At the hybrid DFT (HSE06) level, TaMnIrAl [F-43m, #216] (uniaxial strain ∥ [111]: +0.75%) (remark: without LO-TO splitting) shows a maximum zone-center phonon frequency (no LO-TO splitting) of 322 1/cm. At the PET-OMat-S (machine-learned potential) level, HfV3B8 [P6/mmm] (remark: without LO-TO splitting) shows a maximum zone-center phonon frequency (no LO-TO splitting) of 875 1/cm. At the DFT (PBEsol) level, Al4N3As [Pmm2, #25] (remark: without LO-TO splitting) shows a maximum zone-center phonon frequency (no LO-TO splitting) of 685 1/cm. At the DFT (PBEsol) level, CaMnCr4Se8 [F-43m, #216] (uniaxial strain ∥ [111]: +1%) (remark: without LO-TO splitting) shows a maximum zone-center phonon frequency (no LO-TO splitting) of 288 1/cm. At the DFT (r2SCAN) level, HfLi3CuZn [R3m] (remark: without LO-TO splitting) shows a maximum zone-center phonon frequency (no LO-TO splitting) of 638 1/cm. According to DFT (r2SCAN), AuRhTe2 [R-3m, #166] (remark: without LO-TO splitting) has a maximum zone-center phonon frequency (no LO-TO splitting) of 231 1/cm. At the PET-OMat-S+D3(BJ) (machine-learned potential) level, AuS2Cl [C2221, #20] (remark: without LO-TO splitting) shows a maximum zone-center phonon frequency (no LO-TO splitting) of 642 1/cm. According to DFT (PBEsol), BaSrTe2 [R-3m] (remark: without LO-TO splitting) has a maximum zone-center phonon frequency (no LO-TO splitting) of 134 1/cm. At the r2SCAN+D3(BJ) level, TiZrSnS6 [Cm, #8] ((001) plane strained biaxially by +0.8%) (remark: without LO-TO splitting) shows a maximum zone-center phonon frequency (no LO-TO splitting) of 362 1/cm. At the DFT (PBEsol) level, BaSrMgB2S6 [Cm, #8] ((100) plane strained biaxially by -1%) (remark: without LO-TO splitting) shows a maximum zone-center phonon frequency (no LO-TO splitting) of 866 1/cm. At the PET-OMat-S (machine-learned potential) level, CdZnSeTe [P3m1, #156] (remark: without LO-TO splitting) shows a maximum zone-center phonon frequency (no LO-TO splitting) of 208 1/cm. At the DFT (r2SCAN) level, Rb2TiF4Cl2 [C2/m, #12] (remark: without LO-TO splitting) shows a maximum zone-center phonon frequency (no LO-TO splitting) of 599 1/cm. At the DFT (r2SCAN) level, Fe2CuAl3 [P4/mmm] (+1.5% uniaxial strain along [110], other dimensions held) (remark: doubtful: the cells may be in different spin or electronic states, so their differences needn't come from the stated change; without LO-TO splitting) shows a maximum zone-center phonon frequency (no LO-TO splitting) of 371 1/cm. At the hybrid DFT (HSE06) level, MoNiSi2 [P4/nmm, #129] (remark: without LO-TO splitting) shows a maximum zone-center phonon frequency (no LO-TO splitting) of 468 1/cm. At the vdW-DF2 level, SnB2O3Br2 [P31m, #157] (remark: without LO-TO splitting) shows a maximum zone-center phonon frequency (no LO-TO splitting) of 1032 1/cm. According to DFT (r2SCAN), 10H-SiC [P3m1, #156] (+1% uniaxial deformation along [0001], cell otherwise fixed) (remark: without LO-TO splitting) has a maximum zone-center phonon frequency (no LO-TO splitting) of 947 1/cm. Measurements on unstrained SiC (3C (zinc blende), F-43m) find a highest zone-centre phonon of 797.5 cm⁻¹ (292 K, FTIR reflectance). At the MACE-MPA-0+D3(BJ) (machine-learned potential) level, Cd3Hg2Se5 [I-4m2] (+2% uniaxial strain along [100]) (remark: without LO-TO splitting) shows a maximum zone-center phonon frequency (no LO-TO splitting) of 183 1/cm. According to GAM, TiNi3 [Pm-3m, #221] (at the lattice parameters of TiRh3) (remark: without LO-TO splitting) has a maximum zone-center phonon frequency (no LO-TO splitting) of 192 1/cm. At the MACE-MPA-0 (machine-learned potential) level, Y2SnTe4 [C2/m, #12] (remark: without LO-TO splitting) shows a maximum zone-center phonon frequency (no LO-TO splitting) of 169 1/cm. At the DFT (PBEsol) level, WH [P63/mmc, #194] (remark: without LO-TO splitting) shows a maximum zone-center phonon frequency (no LO-TO splitting) of 1053 1/cm. At the DFT (r2SCAN) level, Co2RhNi3Mg6 [Immm, #71] (remark: without LO-TO splitting) shows a maximum zone-center phonon frequency (no LO-TO splitting) of 347 1/cm. According to DFT (PBEsol), KNO2 [C2, #5] (remark: without LO-TO splitting) has a maximum zone-center phonon frequency (no LO-TO splitting) of 1334 1/cm. According to MACE-MPA-0 (machine-learned potential), MoIr5 [Cmmm] (on the lattice of CrIr5) (remark: without LO-TO splitting) has a maximum zone-center phonon frequency (no LO-TO splitting) of 209 1/cm. According to HISS, MgZnS2 [I-42d, #122] (uniaxial strain ∥ [110]: +1%) (remark: without LO-TO splitting) has a maximum zone-center phonon frequency (no LO-TO splitting) of 357 1/cm. According to PET-OMat-S (machine-learned potential), KLiPdCl6 [P312, #149] (remark: without LO-TO splitting) has a maximum zone-center phonon frequency (no LO-TO splitting) of 331 1/cm. At the MACE-MPA-0 (machine-learned potential) level, Zr3HfCN3 [I4mm, #107] (remark: without LO-TO splitting) shows a maximum zone-center phonon frequency (no LO-TO splitting) of 505 1/cm. At the hybrid DFT (HSE06) level, NbS [Pm-3m] (remark: without LO-TO splitting) shows a maximum zone-center phonon frequency (no LO-TO splitting) of 394 1/cm. According to DFT (PBEsol), Y2RuSi [Amm2, #38] (remark: without LO-TO splitting) has a maximum zone-center phonon frequency (no LO-TO splitting) of 344 1/cm. According to DFT (r2SCAN), CsAcSeTe [R3m, #160] (uniaxial strain ∥ [0001]: -0.8%) (remark: without LO-TO splitting) has a maximum zone-center phonon frequency (no LO-TO splitting) of 130 1/cm. At the PET-OMat-S (machine-learned potential) level, NiAuCd2 [R3m, #160] (remark: without LO-TO splitting) shows a maximum zone-center phonon frequency (no LO-TO splitting) of 221 1/cm. According to PET-OMat-S (machine-learned potential), BaAgIn2Ge [Imm2, #44] (remark: without LO-TO splitting) has a maximum zone-center phonon frequency (no LO-TO splitting) of 158 1/cm. According to DFT (r2SCAN), AgTlTe [P-6m2] (remark: without LO-TO splitting) has a maximum zone-center phonon frequency (no LO-TO splitting) of 143 1/cm.